Calculated properties

PBE+D3(BJ) predicts that WTaS3Se (P3m1) has a mean atomic volume of 18.7 Å³/atom.
GFN1-xTB (tight binding) predicts that Bi3AsSe3Te3 (R3m) has a mean atomic volume of 26.6 Å³/atom.
GFN1-xTB (tight binding) predicts that MnP-type NiSi (Pnma, no. 62) (+1% uniaxial strain along [010]) (remark: doubtful: it relaxed to a cell whose proportions differ from the given one's by over 8%) has a mean atomic volume of 14.0 Å³/atom. Measurements on unstrained NiSi (Pnma) find a volume of 12.15 Å³/atom (diffraction).
GGA-PBE predicts that CsGaS2-mC16 (C2/c) (+2.4% biaxial strain in the (001) plane) has a mean atomic volume of 34.3 Å³/atom. Experiment gives unstrained CsGaS2 (C2/c) a volume of 30.83 Å³/atom (diffraction).
GGA-PBE predicts that PbSnGe2 (lead tin germanide) (R3m, no. 160) has a mean atomic volume of 31.7 Å³/atom.
r²SCAN+D3(BJ) predicts that Ga4TeSe2S (P3m1) has a mean atomic volume of 25.2 Å³/atom.
DFT-LDA gives hexagonal ReB2 (P63/mmc) (at 4 GPa) a mean atomic volume of 8.7 Å³/atom. When ReB2 (P63/mmc) at ambient pressure is measured, the volume is 9.08 Å³/atom (diffraction).
r²SCAN predicts that NbW2Mo2 intermetallic (Cm, no. 8) (+1.2% biaxial strain in the (001) plane) has a mean atomic volume of 16.4 Å³/atom.
GGA-PBE gives InGaO3 (indium gallium oxide) (R-3, no. 148) (-4.5% uniaxial strain along [11-20]) a mean atomic volume of 11.5 Å³/atom. In experiments on unstrained InGaO3 (P63/mmc), the volume is 11.42 Å³/atom (diffraction).
PBE+D4 predicts that ordered Ga0.25Al0.75Sb0.5As0.5 (Amm2, no. 38) has a mean atomic volume of 25.9 Å³/atom.
GGA-PBEsol predicts that ordered Cs0.5K0.5SnCl3 (P4/mmm, no. 123) has a mean atomic volume of 33.2 Å³/atom.
GGA-PBEsol gives BaHgF4 (barium mercury fluoride) (R-3m, no. 166) a mean atomic volume of 16.9 Å³/atom.